Computed values

CuAu-ordered InGaP2 in P-4m2 | DFT (LDA) | Debye temperature from elastic constants 357.3 K
Ga<sub>2</sub>InP<sub>2</sub>As in Imm2, under uniaxial strain of -1.2% in the [100] direction | DFT-PBEsol | mean atomic volume 22.5 A^3/atom
Sn<sub>3</sub>Ga<sub>3</sub>CaSr<sub>2</sub>H<sub>3</sub> in R3 | PET-OMat-S+D3(BJ) (machine-learned potential) | mean atomic volume 20.8 A^3/atom
ordered Mg<sub>0.5</sub>Zn<sub>0.5</sub>O in P3m1, +1.6% equibiaxial strain in (0001) | HSE06@PBE | theoretical direct band gap 3.432 eV; vs observed: Mg0.5Zn0.5O (alloy, P63mc): band gap = 4.5 eV (film)
c-ZrO<sub>2</sub> | r²SCAN+rVV10 | theoretical direct band gap 4.283 eV; vs observed: ZrO2 (monoclinic, P21/c): smallest direct gap = 5.3 eV (electron energy loss spectroscopy)
La2O3 in P6/mmm, -2% biaxial strain in the (0001) plane | DFT-PBE | strain energy per atom 10.08 meV atom⁻¹ | average in-plane normal stress (+ tensile, − compressive) -3.530 GPa
ordered CdS<sub>0.5</sub>Se<sub>0.5</sub> in Pm, under uniaxial strain of -0.5% in the [100] direction | HSE06@PBE | theoretical E<sub>gap</sub> 1.63 eV
SnCu<sub>4</sub>N<sub>4</sub> in P-43m | DFT-r2SCAN (remark: doubtful) | E<sub>form</sub> 0.67 eV/atom
SiC in F-43m, at the lattice parameters of GeC | r²SCAN+rVV10 (remark: without LO-TO splitting) | highest optical phonon frequency at Γ 684 cm^-1; vs observed: unstrained SiC (3C (zinc blende), F-43m): highest zone-centre phonon = 797.5 cm⁻¹ (292 K, FTIR reflectance)
YKS<sub>2</sub> in R-3m | DFT-PBEsol | mean atomic volume 25.0 A^3/atom; vs observed: volume = 25.54 Å³/atom (293 K, diffraction)
Zn<sub>7</sub>S<sub>4</sub>Se<sub>3</sub> in R3m, R3m-ordered, unlike-pair fraction 14% | DFT (LDA) | mean atomic volume 20.0 A^3/atom
Mg<sub>4</sub>Cu<sub>4</sub>AsP<sub>3</sub> in P-43m | DFT-r2SCAN | harmonic mean of the directional hole effective masses 0.246 mₑ
RuSrS<sub>3</sub> in Pm-3m | SevenNet-l3i5 (machine-learned potential) | E<sub>form</sub> -0.55 eV/atom
NbRbF<sub>3</sub> in Pm-3m, at 12 GPa | DFT-PBE | cell length a 4.177 angstrom | ρ<sub>calc</sub> 5.364 g/cm³ | mean distance to the closest neighbouring atom 2.261 angstrom
hcp Li in P6<sub>3</sub>/mmc, applied [11-20]–[1-100] shear of +3.6% | DFT-PBE | theoretical E<sub>gap</sub> 0.00 eV; vs observed: unstrained Li (phase not stated): band gap = 0 eV (a metal, no gap)
orthorhombic PtSi in Pnma, +1% uniaxial strain along [001] | DFT-PBEsol | mean atomic volume 15.0 A^3/atom; vs observed: unstrained PtSi (Pnma): volume = 14.95 Å³/atom (diffraction)
PdCoSi2 in P21/m | PET-OMat-S (machine-learned potential) | E<sub>form</sub> -0.53 eV/atom
Ga<sub>2</sub>CS in R3m, under uniaxial strain of -2% in the [0001] direction | DFT-PBEsol | mean atomic volume 16.0 A^3/atom
ScGaAl2O6 in R3, R3 order with 100% unlike pairs | DFT-PBEsol | theoretical E<sub>gap</sub> 4.60 eV
TiMnO<sub>3</sub>-I, under uniaxial strain of +1% in the [0001] direction | SCAN | total magnetic moment per atom 0.00 μB per atom
MoHf<sub>2</sub>N<sub>3</sub> in P-3m1 | PET-MAD-S 1.6 (machine-learned potential) | lowest zone-centre optic mode frequency (negative when imaginary) 97.76 cm^-1
PbMo<sub>6</sub>S<sub>8</sub> in R-3 | MS2 (remark: doubtful) | DOS within ~0.4 eV of E<sub>F</sub> 0.466 states/eV per atom
InLiSe<sub>2</sub> in I4/mcm | DFT-PBEsol | CBM effective mass 0.18 mₑ
GeSiO4 in Cm, -2% biaxial strain in the (100) plane | DFT-PBE | cell length a 9.898 angstrom | unit cell dimension b 10.30 angstrom | unit-cell edge length c 5.035 angstrom | ρ<sub>calc</sub> 2.435 g/cm³ | mean distance to the closest neighbouring atom 1.671 angstrom | shortest bond length from Si to its first coordination sphere 1.632 angstrom